DFT results

| crystal | space group | system | theory | result | experiment |
|---|---|---|---|---|---|
| monoclinic ScBiO₃ | Cc | - | PBE0 | theoretical E_g^dir 4.941 eV | - |
| rhombohedral InGaP₂ | R3m | cell parameters taken from InGaAs₂ | r²SCAN | theoretical E_g^dir 0.573 eV | unstrained Ga0.5In0.5P (alloy, F-43m): band gap 1.98 eV |
| herzenbergite (tin monosulfide) | - | uniaxial strain ε = -1.5% along [010] | HSE | theoretical E_g^dir 1.678 eV; energy relative to the unstrained structure 0.842 meV per atom; σ_uniaxial (tensile > 0) -0.711 GPa | unstrained SnS (orthorhombic, Pnma): smallest direct gap 1.3 eV (approximate) |
| BeZn4Se3Te2 | Imm2 | -1% uniaxial strain along [010] | HSE | theoretical E_g^dir 2.281 eV | - |
| tetragonal zinc selenate (ZnSeO₄) | I4₁/a | cell parameters taken from ZnMoO₄ | DD-RSH-CAM | theoretical E_g^dir 5.407 eV | - |
| B1 magnesium oxide | - | - | DD-r2SCANH | theoretical E_g^dir 8.504 eV | band gap 7.5 eV (rocksalt, approximate value) |
| Ca2ZnO2ClBr | I4mm | on the lattice of Sr2ZnO2ClBr | HISS | theoretical E_g^dir 5.568 eV | - |
| trigonal Li₃YAs₂ | P-3m1 | - | HSE | theoretical E_g^dir 1.821 eV | - |
| orthorhombic iodine pentafluoride (IF₅) | Cmc2₁ | - | QSGW | theoretical E_g^dir 9.850 eV | - |
| trigonal NaTlS | P3m1 | - | GW (G₀W₀@HSE06) | theoretical E_g^dir 2.760 eV | - |
| chalcopyrite magnesium silicon arsenide | - | biaxially strained by -2% in the (110) plane | r²SCAN | theoretical E_g^dir 1.364 eV | unstrained MgSiAs2 (I-42d): band gap 1.83 eV |
| orthorhombic InGa₅As₆ | Pmm2 | - | r²SCAN | theoretical E_g^dir 0.659 eV | - |
| rhombohedral MgB₂GeO₆ | R-3 | - | HSE | theoretical E_g^dir 6.741 eV | - |
| trigonal Ba₃Al₂MoO₉ | P-3m1 | - | HSE | theoretical E_g^dir 3.330 eV | - |
| 2H-tungsten disulfide | - | - | HSE06+D3(BJ) | theoretical E_g^dir 2.264 eV | smallest direct gap 1.98 eV (300 K, A exciton transition energy, exciton binding not added) |
| Si | C2/m | +4.5% biaxial strain in the (001) plane | HSE | theoretical E_g^dir 0.545 eV | unstrained Si (crystalline silicon, Fd-3m): smallest direct gap 3.35 eV (E0' transition) |
| tetragonal ScGa₂AlN₄ | P-4m2 | biaxially strained by -3% in the (110) plane | HSE | theoretical E_g^dir 3.885 eV | - |
| orthorhombic Y₂Se₂Te | Immm | - | vdW-DF-C09 | theoretical E_g^dir 1.627 eV | - |
| rhombohedral zinc germanium nitride (ZnGeN₂) | R-3m | cell parameters taken from ZnSiN₂ | HSE | theoretical E_g^dir 3.094 eV | unstrained ZnGeN2 (Pna21): band gap 3.2 eV |
| monoclinic BeCdSe₂ | Cm | at 1 GPa | HSE | theoretical E_g^dir 2.522 eV | - |
| orthorhombic In₄P₃Sb | Pmm2 | - | CAM-B3LYP | theoretical E_g^dir 3.160 eV | - |
| alpha-carbon monoxide | - | - | LDA | theoretical E_g^dir 5.198 eV | - |
| anatase TiO2 | I41/amd | +1.6% uniaxial strain along [001] | WC | theoretical E_g^dir 2.462 eV | unstrained TiO2 (anatase, I41/amd): smallest direct gap 3.98 eV (experiment quoted from earlier work) |
| 2H-cadmium iodide | P-3m1 | - | HSEsol | theoretical E_g^dir 3.458 eV | CdI2 (P63mc): smallest direct gap 3.8 eV (at an unstated temperature, by optical reflectivity, on a single crystal) |
| tetragonal mercurous fluoride (HgF) | I4/mmm | at 2 GPa | LDA+SOC | theoretical E_g^dir 2.783 eV | - |
| Si2STe3 | Cm | - | optB86b-vdW | theoretical E_g^dir 0.781 eV | - |
| LiGaSnS4 | I-4 | - | HSE | theoretical E_g^dir 3.372 eV; direction-averaged hole mass m_h (harmonic mean) 0.756 m₀ | - |
| tetragonal CaHfN₂ | I4₁/amd | - | HSE | theoretical E_g^dir 1.077 eV; direction-averaged hole mass m_h (harmonic mean) 0.408 m₀ | - |
| hexagonal LuAuO₂ | P6₃/mmc | cell parameters taken from ScAuO₂ | HSE | theoretical E_g^dir 3.045 eV | - |
| tetragonal SrLa₂S₂F₄ | I4/mmm | biaxially strained by -1% in the (001) plane | HSE | theoretical E_g^dir 2.644 eV; energy relative to the unstrained structure 1.779 meV per atom; mean in-plane stress (negative in compression) -1.596 GPa | - |
| CsAg2RhF6 | R-3 | - | TASK | theoretical E_g^dir 2.504 eV | - |
| monoclinic K₂AlInO₄ | P2/m | - | r2SCANh | theoretical E_g^dir 4.545 eV | - |